Simulation summary

formula	space group	system	experimental value	functional	result
Ag1 La5 S8	I-4	-	-	r2SCAN meta-GGA	volume per atom 23.7 Å³ per atom
GaAlPAs	P3m1	+3% biaxial strain in the (0001) plane, other dimensions held	-	WC	effective mass of electrons 0.07 m_0
NbS2	Pa-3	-	-	rMS-RPBEl	DOS within ~0.4 eV of EF 0.922 states/eV per atom
Bi1 Cs1 In1 K1	R3m	P = 1.5 GPa	-	HSE06 hybrid DFT	computed energy gap 0.73 eV
Au3Cu	Pmmn	-	Au3Cu (Pm-3m): volume = 17.07 Å³/atom (diffraction)	DFT (PBEsol)	volume per atom 15.7 Å³ per atom
CSe	Pnma	-	-	DFT-LDA	effective mass of electrons 1.63 m_0
Cr1 Fe3 Te4	P-43m	-	-	DFT (PBEsol)	volume per atom 22.5 Å³ per atom
Bi1 In1	P-6m2	-	-	AM05	DOS within ~0.2 eV of EF 0.543 states/eV per atom; Fermi velocity averaged over the Fermi surface 9.785 10⁵ m/s
eta2-AlCu	-	-	volume = 14.03 Å³/atom (diffraction)	r2SCAN meta-GGA	volume per atom 13.7 Å³ per atom
Sc2 Se3	Pnma	-	Sc2 Se3 (Fddd): band gap = 2.13 eV	HSE06 hybrid DFT	computed energy gap 0.94 eV
Mg2 O3 V1	Immm	+2% axial strain in the [010] direction	-	TASK	net magnetization 0.00 μ_B/atom
C1 V2 W1	Cmcm	-	-	MACE-MPA-0 (machine-learned potential)	bulk modulus B 270 GPa